Computed values

[vdW-DF2] PbNiC2O6 (space group R-3m): magnetic moment per atom = 0.20 μ_B/atom
[HSEsol] C40 titanium disilicide (space group #180): mean atomic volume = 13.6 A^3/atom [experimental value: TiSi2 (Fddd): volume 14.14 Å³/atom (diffraction)]